Simulation summary

Calculations on ScAu4 (space group I4/m) (+0.8% uniaxial strain along [110]) with DFT (PBEsol) yield a volume of 17.3 Å³/atom.

Calculations on RbHS (space group Cmcm) (+2% biaxial strain in the (001) plane) with DFT (PBEsol) yield a min. optical phonon freq. at Γ (imag. as negative) of 45.66 cm-1, an average high-frequency dielectric constant of 2.936 and a static refractive index n(0) averaged over directions of 1.713.

Calculations on Ga2AlBSb4 (space group P-42m) with DFT (r2SCAN) (remark: doubtful: the gap is so narrow that the bands may be inverted) yield an electron effective mass of 0.18 m0.

Calculations on ordered SrS0.75Se0.25 (space group Pm-3m) with mBJ yield a directional harmonic mean hole mass ⟨1/m_h*⟩⁻¹ of 0.644 m0.

Calculations on half-Heusler HfPdSn (space group F-43m) (+2.4% biaxial strain in the (111) plane) with DFT (r2SCAN) yield a volume of 21.7 Å³/atom. When unstrained HfPdSn (F-43m) is measured, the volume is 20.83 Å³/atom (diffraction).

With PET-OMAD-S (machine-learned potential), we obtain for rhombohedral BaTiO3 (at 16 GPa) (remark: without LO-TO splitting) a highest-frequency Γ mode without LO–TO splitting of 517 cm-1. In the lab, BaTiO3 (R3m) at ambient pressure shows a highest zone-centre phonon of 522 cm⁻¹ (single crystal, Raman scattering).

Calculations on Ru3PtCu2Al6 (space group I4mm) with LAK yield a near-Fermi-level density of states (DOS, window half-width ≈ 0.4 eV) of 0.267 states/eV per atom.

Calculations on antiperovskite Sr3SnO with r2SCAN+rVV10 yield a volume of 27.0 Å³/atom.

With DFT (r2SCAN), we obtain for TiGe2 (space group I4/mmm) a near-Fermi-level density of states (DOS, window half-width ≈ 0.2 eV) of 0.880 states/eV per atom and a ⟨v_F⟩ of 4.585 10⁵ m/s.

With DFT (PBEsol), we obtain for BaCaBiSbO6 (space group R3) a volume of 14.8 Å³/atom.

With optPBE-vdW, we obtain for BiSb3S4Se2 (space group Cm) a volume of 27.2 Å³/atom.

With DFT (r2SCAN), we obtain for Cs2CaCdP2 (space group P-4m2) (remark: doubtful) a directional harmonic mean hole mass ⟨1/m_h*⟩⁻¹ of 0.977 m0.

Calculations on K3Na6As2P (space group Immm) (+1.5% biaxial strain in the (010) plane) with r2SCAN-L yield a calculated bandgap of 1.00 eV.

Calculations on CsKHfF6 (space group P312) with PET-MAD-S 1.6 (machine-learned potential) yield a B_0 of 18 GPa.

With WC, we obtain for BeZn3Te4 (space group P-43m) (+1.5% biaxial strain in the (111) plane) a calculated bandgap of 1.43 eV.

Calculations on TiIrAgCu (space group F-43m) with DFT (PBEsol) yield a volume of 14.3 Å³/atom.

With rSCAN, we obtain for Li2CdI4 (space group P-42m) (remark: doubtful: it includes the strain energy of another functional's geometry) a formation energy from the elements of -1.23 eV/atom.

With MACE-MPA-0 (machine-learned potential), we obtain for Cs2Ag2SeTe (space group P-6m2) (on the lattice of Rb2Ag2SeTe) a min. optical phonon freq. at Γ (imag. as negative) of 37.71 cm-1.

Calculations on LuTiNO2 (space group I212121) with HISS (remark: without LO-TO splitting) yield a highest-frequency Γ mode without LO–TO splitting of 936 cm-1.

With vdW-DF3-opt1, we obtain for CaMg3Se4 (space group Cm) (-2.4% uniaxial strain along [010]) a strain-induced change in total energy of 1.816 meV per atom and a σ (uniaxial, tension positive) of -0.866 GPa.

Calculations on CsRbSbF5 (space group Amm2) (+0.8% biaxial strain in the (100) plane) with DFT (r2SCAN) (remark: without LO-TO splitting) yield a highest-frequency Γ mode without LO–TO splitting of 537 cm-1.

With DFT (r2SCAN), we obtain for Y2NiZnSi2 (space group Pmm2) (at 5 GPa) a longest Zn–neighbour distance in the first coordination sphere of 2.349 Å and a change in cell volume of -4.576 %.

Calculations on ordered CuCd0.5Zn0.5O2 (space group I-42m) with PET-OMat-S (machine-learned potential) yield an arithmetic mean of the Voigt and Reuss shear moduli of 42.12 GPa, an E_VRH of 113.8 GPa, a C11 of 269.8 GPa, a C12 of 122.4 GPa, a C13 of 61.51 GPa and a C33 of 171.3 GPa.

With TPSS, we obtain for TiCu (space group Pmmm) (on the lattice of TiIr) a near-Fermi-level density of states (DOS, window half-width ≈ 0.4 eV) of 1.119 states/eV per atom, a spin polarization near the Fermi level of 12.57 % and a highest spin moment of any atom of 0.724 Bohr magnetons.

Calculations on Ag2SnSe2Te (space group Cmc21) with DFT (PBEsol) yield an arithmetic mean of the Voigt and Reuss shear moduli of 12.72 GPa, an E_VRH of 35.11 GPa, a Poisson's ratio (Voigt–Reuss–Hill average) of 0.380, a polycrystalline longitudinal elastic wave velocity v_l of 3.315 km s⁻¹, a speed of sound (shear waves, polycrystal) of 1.458 km s⁻¹ and a Debye temperature Θ_D from the average sound velocity of 160.1 K.

With vdW-DF3-opt1, we obtain for InGa2B2As5 (space group R3m) (remark: doubtful: it includes the strain energy of another functional's geometry) a formation energy from the elements of 0.09 eV/atom.

Calculations on hexagonal close-packed Ir (+1.2% biaxial strain in the (11-20) plane) with PET-OMat-S (machine-learned potential) (remark: without LO-TO splitting) yield a highest-frequency Γ mode without LO–TO splitting of 180 cm-1.

With DFT (PBEsol), we obtain for MgPbGeO4 (space group Pmc21) a volume of 12.9 Å³/atom.

With DFT (PBEsol), we obtain for CoSbS (space group Pca21) a volume of 16.0 Å³/atom. In the lab, CoSbS (Pmn21) shows a volume of 17.15 Å³/atom (diffraction).

With DFT (PBEsol), we obtain for ordered In0.5Al0.5Ag3 (space group P-6m2) a resistivity ρ at 300 K of 6.3 μΩ·cm.

With DFT (PBEsol), we obtain for Ni3InSn2 (space group P6/mmm) a formation energy from the elements of -0.30 eV/atom.

Calculations on GdTeSe2O (space group P4/nmm) (on the lattice of LaTeSe2O) with DFT (PBEsol) yield a min. optical phonon freq. at Γ (imag. as negative) of 31.75 cm-1.